Calculated properties

DFT-PBEsol predicts that a (001) slab of Pb3 Se2 Te1 (No. 71) (13.2 Å film) has a computed minimum vertical band gap of 0.862 eV.
DFT (r2SCAN) predicts that a two-dimensional structure of 1T-NbSe2 (3 layers) has a work function φ of 5.10 eV. In experiments on NbSe2 (P63/mmc), the work function is 5.9 eV.
AM05 gives Al1 Mo6 Pt1 (No. 200) (remark: doubtful: the average over energy may be far from the value at the Fermi level itself, and can even change the other way) a density of electronic states g(E) within roughly 0.4 eV on either side of the Fermi level of 0.653 states/eV per atom.
PBE0@PBE gives a (11-20) slab of hexagonal La2O2S (No. 164) (6.1 Å film) an ionization potential of 5.09 eV.
DFT-PBE predicts that hcp Co (P63/mmc) has a mean atomic volume of 10.8 Å³ per atom. In experiments on it, the volume is 11.07 Å³/atom (diffraction).
PW91 gives a (010) slab of Ag1 Ca1 (No. 63) (5.7 Å film) (remark: doubtful) a density of electronic states g(E) within roughly 0.2 eV on either side of the Fermi level of 0.725 states/eV per atom.
r2SCAN+D4 predicts that Ga3 Li2 Na1 S3 Se3 (No. 157) (remark: doubtful) has a mh* (harmonic average over directions) of 0.539 m_0.
DFT (r2SCAN) gives a (010) slab of Hf1 O4 Zr1 (No. 59) (7.2 Å film) an ionization potential of 6.25 eV.
DFT-PBE gives a (010)-cut slab of Au2 Ge1 K2 Se4 (about 10 Å thick (on the ordered crystal's own axes)) a computed minimum vertical band gap of 1.564 eV.
DFT-PBE gives a (110) slab of chalcopyrite ZnGeAs2 (7.9 Å film) an ionization potential of 4.88 eV.
DFT (LDA) predicts that a (10-10) slab of O1 Ti1 (No. 189) (11.4 Å film) has a surface energy of 2.40 J m-2.
DFT-PBEsol predicts that a (010) slab of Cd1 Sb1 (No. 61) (8.3 Å film) has an ionization potential of 4.47 eV.
DFT-PBE gives a (001) slab of MnP-type NiGe (11.7 Å film) a work function φ of 4.40 eV.
DFT (LDA) predicts that MoVS2Se2 (P-6m2) has a density of electronic states g(E) within roughly 0.4 eV on either side of the Fermi level of 0.465 states/eV per atom and a largest local spin magnetic moment μ_spin of 0.000 Bohr magnetons.
DFT-PBE predicts that Cl incorporated on the Se sublattice in S2 Se2 Si1 Sn1 (No. 5) (10% Cl) has a total spin magnetic moment of the cell of 1 Bohr magnetons and a largest local spin magnetic moment μ_spin of 0.321 Bohr magnetons.
r2SCAN+D3(BJ)-ATM gives a (100) slab of Ba1 I1 O2 Sc1 (No. 63) (6.0 Å film) (remark: doubtful: it includes the strain energy of another functional's geometry) a surface energy of 1.01 J m-2.
DFT-PBEsol gives a (11-20) slab of Cd2 I1 P1 (No. 160) (8.7 Å film) an average nearest-neighbor distance ⟨dNN⟩ of 2.558 Å, a distance between the top and bottom atomic planes of the slab of 7.279 Å and a separation of the closest pair of atoms of 2.422 Å.
DFT (LDA) predicts that Sb incorporated on the Mg sublattice (next to 1 S and 3 Te) in Mg3 S2 Te1 (No. 156) (1 in 12) (remark: doubtful: it includes the strain energy of another functional's geometry) has a substitution energy of 3.48 eV.
rigid-ion Morse (force field) predicts that TiSiO4 (C2) has a mean atomic volume of 18.2 Å³ per atom.
DFT-PBEsol predicts that a (100) slab of rutile-type SiO2 (12.6 Å film) has a computed bandgap of 4.69 eV. In the lab, bulk SiO2 (P42/mnm) shows an optical gap of 8.75 eV (single crystal, 290 K, optical absorption threshold).
DFT-PBE gives Ga substituting for Al in Cr2AlB2 (Cmmm) (under +1% of biaxial strain in the (100) plane (on the ordered crystal's own axes), 1 in 5) (remark: doubtful: it includes the strain energy of another functional's geometry) a substitution energy of 0.82 eV.
WC predicts that a (110) slab of La1 Sb2 (No. 64) (4.4 Å film) (remark: doubtful: it includes the strain energy of another functional's geometry) has a surface energy of 0.60 J m-2.
DFT-PBE gives Al2 Ga1 Lu4 O12 Sc1 (No. 146) (remark: doubtful: it includes the strain energy of another functional's geometry) a formation energy per atom of -3.06 eV atom⁻¹.
DFT-PBE predicts that Co1 Ir1 Mo1 W5 (No. 25) has a mass density of 17.12 g/cc, an average nearest-neighbor distance ⟨dNN⟩ of 2.540 Å, a lattice parameter a of 4.982 Å, a unit-cell parameter b of 4.983 Å, a cell parameter along the c axis of 4.947 Å and an average distance d_avg from Mo to the 14 nearest atoms of 2.890 Å.
MACE-MPA-0 (machine-learned potential) gives a (11-20) slab of Fe1 Ni1 (No. 187) (4.9 Å film) a surface energy of 2.39 J m-2.
DFT-PBEsol gives Si incorporated on the As sublattice (site 1 of 3) in Al1 As3 Ga3 Sb1 (No. 25) (1 in 12) a substitution energy of 1.38 eV.
DFT-PBE gives Pb2SSe (P4mm) a formation energy per atom of -0.55 eV atom⁻¹.
PBE+D3(BJ) predicts that Nb incorporated on the W sublattice (next to 1 Se and 5 Te) in Se1 Te1 W1 (No. 8) (1 in 8) has a substitution energy of -0.84 eV.
DFT-PBE predicts that Zn incorporated on the In sublattice (next to 6 Sb) in In1 Sb1 (No. 63) (1 in 12) has a substitution energy of 0.49 eV.
PBE0@PBE predicts that a (010) slab of Mg1 O3 Sn2 (No. 11) (8.0 Å film) has a computed minimum vertical band gap of 3.167 eV.
PET-MAD-S 1.6 (machine-learned potential) gives Br2 Cl4 Cs2 Pb1 Sn1 (No. 139) (remark: doubtful: the cell and its end members may not have kept one structure) an excess enthalpy over a mechanical mixture of Fm-3m Cs2PbSnBr6 and Fm-3m Cs2PbSnCl6 of 2.378 meV atom⁻¹.
PBE+D3(BJ) gives a two-dimensional structure of Se2 Ta1 (No. 194) (2 layers) a density of electronic states g(E) within roughly 0.2 eV on either side of the Fermi level of 0.805 states/eV per atom.